Formula  Space group  Case  experiment  Method  Remark  ΔH_f [eV per atom]
rhombohedral ordered InP0.5Sb0.5  #166  -  -  r2SCAN meta-GGA  doubtful: it includes the strain energy of another functional's geometry  -0.06
monoclinic VSnS4  #10  sheet, thickness 1 layer  -  DFT-LDA  -  -0.62
orthorhombic ordered In0.125Ga0.625Al0.25P0.75Sb0.25  #42  -  -  DFT (PBEsol)  -  -0.31
HfSnSeS3  -  sheet  -  PET-MAD-S 1.6+D3(BJ) (machine-learned potential)  -  -1.08
orthorhombic dicobalt carbide (Co2C)  #58  -  formation enthalpy 16.7 kJ/mol, or 0.0577 eV/atom (298 K)  PET-OMat-S (machine-learned potential)  -  0.08
monoclinic Na2TiO3  #15  -  Na2TiO3 (cubic, Fm-3m): formation enthalpy -1552.7 kJ/mol (298 K)  WC  doubtful: it includes the strain energy of another functional's geometry  -2.56
GaSe  P-6m2  sheet, 1 layer  -  r2SCAN+D3(BJ)  doubtful: it includes the strain energy of another functional's geometry  -0.63
SnZnSe2  R3m  sheet, 1 layer  -  PBE+D3(BJ)  -  -0.32
triclinic GeC3Si16  #1  -  -  DFT (PBE)  -  0.15
trigonal ordered CrMo0.75W0.25N2  #164  -  -  PET-OMat-S (machine-learned potential)  -  -0.49
monoclinic Ta2PdS6  #12  sheet, thickness 1 layer  -  PET-MAD-S 1.6 (machine-learned potential)  doubtful: it includes the strain energy of another functional's geometry  -0.99
cubic HfPtSi  #216  -  -  PET-OMAD-S (machine-learned potential)  -  -1.05
rutile (titanium dioxide)  -  -  formation enthalpy -943.9 kJ/mol (298 K, CODATA review of thermochemical data)  PW91  doubtful: it includes the strain energy of another functional's geometry  -3.12
TiSiO4  P21  -  -  MACE-MPA-0 (machine-learned potential)  -  -3.04
monoclinic Sn2GeSi21  #8  -  -  PET-OMat-S (machine-learned potential)  -  0.06
BiSbTe2Se  -  sheet  -  DFT (PBE)  -  -0.21